Calculated properties

When trigonal ordered In0.5Ga0.5N (P3m1) (+1% biaxial strain in the (10-10) plane) is calculated with PET-OMat-S (machine-learned potential), the volume is 14 Å³ per atom.
We ran r²SCAN on tetragonal ordered Sn0.25Si0.25Ge0.5 (P-4m2) and found that its lattice constant a is 4.108 Å, its lattice constant c is 5.862 Å, its density is 4.901 g/cm³ and its mean distance to the nearest neighbour is 2.485 Å.
We ran PBE on B2 cobalt aluminide and found that its density of states within about 0.2 eV of the Fermi level is 0.399 states/eV per atom.
We ran LDA on orthorhombic Al3As2P (Imm2) (remark: doubtful: it includes the strain energy of another functional's geometry) and found that its formation energy is -0.5 eV per atom.
We ran LDA on orthorhombic NbSi2W (Pmmm) (at 3 GPa) and found that its density of states within about 0.2 eV of the Fermi level is 0.534 states/eV per atom and its mean Fermi velocity is 6.645 10⁵ m/s.
Experimentally, Mn (α, I-43m) has a bulk modulus of 120 GPa. When cubic manganese (Im-3m) is calculated with PBE, the bulk modulus is 272 GPa.
We ran GFN1-xTB (tight binding) on Sn (Ia-3) and found that its energy relative to the diamond structure is 62.35 meV/atom.
We ran r2SCAN+rVV10 on orthorhombic AlN3Sc2 (Immm) (+3% biaxial strain in the (001) plane) and found that its hole mass (harmonic mean over directions) is 0.443 m_e, its energy relative to the unstrained cell is 28.94 meV/atom and its mean in-plane stress, positive in tension is 14.31 GPa.
We ran LDA on rhombohedral Si11Sn (R3) (+1.5% biaxial strain in the (0001) plane) and found that its volume is 21 Å³ per atom.
We ran PBE on a two-dimensional crystal of PtS6TiZr (+0.75% biaxial strain in its plane) and found that its hole mass (harmonic mean over directions) is 0.452 m_e, its energy relative to the unstrained cell is 0.762 meV/atom and its mean in-plane stress, positive in tension is 0.560 N/m.
When hexagonal AgAu2Sb (P-6m2) is calculated with WC, the density of states within about 0.2 eV of the Fermi level is 0.325 states/eV per atom and the mean Fermi velocity is 10.68 10⁵ m/s.
When SrWO3 (Pm-3m) (on the lattice of BaWO3) is calculated with PET-OMAD-S (machine-learned potential), the bulk modulus is 169 GPa.
When trigonal Co3Si4V2 (P-3m1) is calculated with LDA, the density of states within about 0.2 eV of the Fermi level is 0.365 states/eV per atom.
We ran r2SCAN+rVV10 on hexagonal BMg (P63/mmc) and found that its volume is 13 Å³ per atom.
We ran MACE-MPA-0 (machine-learned potential) on tetragonal Li2Nb2O7Zn (I4/mmm) (remark: without LO-TO splitting) and found that its highest zone-center phonon frequency is 767 cm⁻¹.
We ran LDA on tetragonal O6PbRu2Sn (P4/mmm) (at 8 GPa) and found that its change in volume is -3.295 %.
We ran PBE on orthorhombic ordered K0.75Rb0.25F (Cmmm) and found that its mean electron effective mass is 0.53 electron masses.
In the lab, Bi4Se3 (R-3m) shows a = 4.27, c = 39.97 Å (laitakarite type). When laitakarite (Bi4Se3) (R-3m) is calculated with rev-vdW-DF2, the lattice constant a is 4.302 Å, the lattice constant c is 40.20 Å, the density is 8.293 g/cm³ and the mean distance to the nearest neighbour is 2.977 Å.
When orthorhombic GeHfTe4 (Cmc21) is calculated with LDA, the formation energy is -0.5 eV per atom.
When trigonal Au2NiO4Sc (P-3m1) is calculated with MACE-MPA-0 (machine-learned potential) (remark: not the ground state), the shear modulus (Hill average) is 44.51 GPa, the Young's modulus (Hill average) is 118.2 GPa, the elastic constant C11 is 154.0 GPa, the elastic constant C12 is 72.18 GPa, the elastic constant C13 is 79.09 GPa and the elastic constant C33 is 317.8 GPa.
When Fe2Co2N (P4/mmm) (-1.6% biaxial strain in the (001) plane) is calculated with MACE-MPA-0 (machine-learned potential), the energy relative to the unstrained cell is 5.372 meV/atom and the mean in-plane stress, positive in tension is -5.304 GPa.
When gamma-silicon nitride is calculated with PBE+D3(BJ) (remark: doubtful: it includes the strain energy of another functional's geometry), the energy relative to the P31c structure is 23.56 meV/atom.
Experiment gives GeZrO4 (I41/a) a volume of 10.41 Å³/atom (diffraction). We ran SevenNet-l3i5 (machine-learned potential) on GeZrO4 (Cmmm) and found that its volume is 12 Å³ per atom.
We ran PBEsol on rhombohedral silver sulfide bromide (R3) and found that its bulk modulus is 58 GPa.